{"compound": "Sc2AlBP4", "space_group": "Pm", "method": "DFT (PBE)", "D_calc [g cm⁻³]": 2.664, "⟨dNN⟩ [Å]": 2.239, "cell length a [Å]": 5.547, "b-axis length [Å]": 3.792, "length of lattice vector c [Å]": 7.457, "lattice parameter β (conventional cell) [degrees]": 91.07}
{"compound": "FeRuCo3Ni3", "space_group": "Pmm2", "system": "superlattice, 2/2 stacking", "method": "PET-OMat-S (machine-learned potential)", "formation energy [eV atom⁻¹]": 0.1}
{"compound": "BiSbSe2Te", "system": "sheet, two layers, turned 180°, Se over Te", "method": "r2SCAN+D3(BJ)", "remark": "doubtful", "ionization energy [eV]": 5.5}
{"compound": "Li2CuSb", "space_group": "F-43m", "method": "DFT (PBE)", "cell volume per atom [Å^3/atom]": 16}
{"compound": "CeCu2SiGe", "space_group": "I4mm", "method": "r2SCAN meta-GGA", "remark": "doubtful: it includes the strain energy of another functional's geometry", "formation energy [eV atom⁻¹]": -0.6}
{"compound": "tin dioxide", "system": "2D slab, 2L, θ = 180°, O atop O", "method": "r2SCAN+D3(BJ)", "conduction band minimum below the vacuum level [eV]": 5.7}
{"compound": "wurtzite gallium phosphide", "space_group": "P6_3mc", "lab value": "GaP (wurtzite, P63mc): band gap = 2.13 eV (nanostructure, 4 K)", "method": "DFT (PBE)", "calculated VBM–CBM gap [eV]": 1.3}
{"compound": "zinc-blende gallium arsenide", "space_group": "F-43m", "lab value": "Vickers hardness = 6.8 GPa (load 0.5 N, 295 K), longitudinal speed of sound = 5.12 km/s, transverse speed of sound = 3.35 km/s (300 K), Debye temperature = 345 K", "method": "r2SCAN meta-GGA", "estimated Vickers hardness (empirical correlation) [GPa]": 7.202, "longitudinal wave velocity of the polycrystalline aggregate [km/s]": 5.074, "polycrystalline transverse sound velocity [km/s]": 3.006, "Debye temperature ΘD from the average sound velocity [K]": 349.8}